DFT results

Experiment gives Ti3C2Si (P63/mmc) at ambient pressure a volume of 11.89 Å³/atom (diffraction). r²SCAN gives Ti3C2Si MAX phase (at 6 gigapascals) a volume of 12 Å³ per atom.
BLYP predicts that tetragonal CsAgCdSe2 (I-4m2, tetragonal) (remark: without LO-TO splitting) has a highest zone-center phonon of 149 cm⁻¹.
r²SCAN predicts that monoclinic Cu2Ti3O8 (C2/m, monoclinic) has a magnetic moment of 0.2 μB per atom.
HSE06 gives orthorhombic Pb4SSeTe2 (Imma, orthorhombic) (Imma ordered phase, 46% dissimilar pairs) a density of 7.979 g/cm³, a mean distance to the nearest neighbour of 3.091 Å, a lattice constant a of 8.897 Å, a lattice constant b of 8.892 Å and a lattice constant c of 12.57 Å.
r²SCAN gives rhombohedral Mg7S2Te5 (R3m, rhombohedral) a density of 3.418 g/cm³, a mean distance to the nearest neighbour of 2.640 Å, a lattice constant a of 4.397 Å, a lattice constant c of 75.92 Å and a mean distance from the Mg site to its 4 nearest neighbours of 2.704 Å.
PET-MAD-S 1.6+D3(BJ) (machine-learned potential) gives monoclinic Bi2In2Te3S3 (Pm, monoclinic) a volume of 29 Å³ per atom.
PBEsol predicts that trigonal SrFe2Se6 (P-31m, trigonal) (at 1.5 gigapascals) (remark: doubtful: the cells may differ in a second way, such as a distortion that only some of them made, so their differences needn't come from the stated change) has a lattice constant a of 6.647 Å, a lattice constant c of 4.951 Å, a density of 5.901 g/cm³, a mean distance to the nearest neighbour of 2.446 Å, a shortest distance from Fe to its first shell of neighbours of 2.381 Å and a longest distance from Fe to its first shell of neighbours of 2.381 Å.
r²SCAN gives cubic MoMn2Ga (Fm-3m, cubic) (remark: doubtful) a lattice constant a of 6.127 Å, a density of 7.957 g/cm³ and a mean distance to the nearest neighbour of 2.653 Å.
MACE-MPA-0 (machine-learned potential) predicts that tetragonal Nb2VCr (P4/mmm, tetragonal) (lattice fixed to that of Nb2VMo) has a bulk modulus of 128 GPa.
MACE-MPA-0 (machine-learned potential) gives LiTaSe3 (R3c) a lowest optical phonon at the zone centre (negative if imaginary) of 28.96 cm⁻¹.
r²SCAN gives orthorhombic Zr4Ga3Al (Pmm2, orthorhombic) a bulk modulus of 119 GPa.
PBEsol predicts that trigonal Ru3Ir (P3m1, trigonal) ((0001)-plane biaxial strain: -3.6%) has a density of states within about 0.4 eV of the Fermi level of 0.810 states/eV per atom, an energy relative to the unstrained cell of 97.35 meV/atom and a mean in-plane stress, positive in tension of -34.26 GPa.
PBEsol+DMFT predicts that orthorhombic CoSn4 (Ccce, orthorhombic) has a largest lasting moment of a d shell in the paramagnet of 0.090 μB, a largest instantaneous moment of a d shell of 1.353 μB and a mass enhancement of the quasiparticles of 1.141.
r²SCAN gives orthorhombic Ti2NiPt (Pmm2, orthorhombic) (at 2 gigapascals) a lattice constant a of 2.745 Å, a lattice constant b of 4.425 Å, a lattice constant c of 4.722 Å, a density of 10.12 g/cm³, a mean distance to the nearest neighbour of 2.638 Å and a mean distance from the Ti site to its 12 nearest neighbours of 2.744 Å.
PBEsol predicts that rhombohedral ZnAl2SnO6 (R3, rhombohedral) (R3 ordered phase, 100% dissimilar pairs) has a computed band gap of 2.6 eV.
MACE-MPA-0 (machine-learned potential) gives rhombohedral In2Ga2BAs5 (R3m, rhombohedral) ((0001)-plane biaxial strain: -1.5%) a volume of 24 Å³ per atom.
PBEsol predicts that cubic Ni6NAsBi2 (Fm-3m, cubic) has a formation energy of 0.0 eV per atom.
HSE06 gives NpF3 (P63/m) a computed band gap of 3.5 eV.
r²SCAN predicts that orthorhombic Y4CdAuZn2 (Pmm2, orthorhombic) has a lattice constant a of 3.626 Å, a lattice constant b of 5.105 Å, a lattice constant c of 10.18 Å, a density of 7.010 g/cm³ and a mean distance to the nearest neighbour of 3.085 Å.
r²SCAN gives monoclinic Cd4ZnHgSe5Te (Cm, monoclinic) (-3% [001] uniaxial strain) an energy relative to the unstrained cell of 3.309 meV/atom and a uniaxial stress, positive in tension of -1.120 GPa.
rMS-RPBEl predicts that monoclinic Al6PAs2Sb3 (Cm, monoclinic) has a computed smallest direct gap of 1.053 eV.
SevenNet-l3i5 (machine-learned potential) predicts that cubic Rb2LiHoF6 (Fm-3m, cubic) has a shear modulus (Hill average) of 15.18 GPa, a Young's modulus (Hill average) of 39.93 GPa, a Poisson's ratio (Hill average) of 0.315, a longitudinal speed of sound in a polycrystal of 3.481 km/s, a transverse speed of sound in a polycrystal of 1.810 km/s and an elastic Debye temperature of 237.5 K.
HSE06 predicts that monoclinic GeIBr (C2/m, monoclinic) has a computed smallest direct gap of 2.744 eV.
PBEsol predicts that cubic Na3SbTe4 (I-43m, cubic) has a formation energy of -0.5 eV per atom.
rev-vdW-DF2 predicts that cubic Cs3RbI4 (Im-3m, cubic) (remark: without LO-TO splitting) has a highest zone-center phonon of 78 cm⁻¹.
r²SCAN predicts that monoclinic LaAlTiO5 (C2/c, monoclinic) (remark: doubtful) has an electron effective mass of 3.76 electron masses.
LDA gives orthorhombic Al3Sb2Se (Immm, orthorhombic) (remark: doubtful: it includes the strain energy of another functional's geometry) a formation energy of -0.2 eV per atom.
PET-OMat-S (machine-learned potential) gives Pt6InSb (P4/mmm) (remark: without LO-TO splitting) a highest zone-center phonon of 165 cm⁻¹.
EAM (force field) gives cubic MgTiFe4 (F-43m, cubic) a lowest optical phonon at the zone centre (negative if imaginary) of 137.6 cm⁻¹.
MS0 gives tetragonal BiTaO4 (I41/amd, tetragonal) an electron effective mass of 0.52 electron masses.
HSE06+D3(BJ) predicts that rhombohedral TaSe2 (R3m, rhombohedral) (at 6 gigapascals) has an elastic constant C13 of 34.94 GPa, an elastic constant C33 of 168.4 GPa, an elastic constant C44 of 43.48 GPa and a Poisson's ratio (Hill average) of 0.244.
rVV10 predicts that GeClF3 (Cmc21) (at 3 GPa) has a volume of 16 Å³ per atom.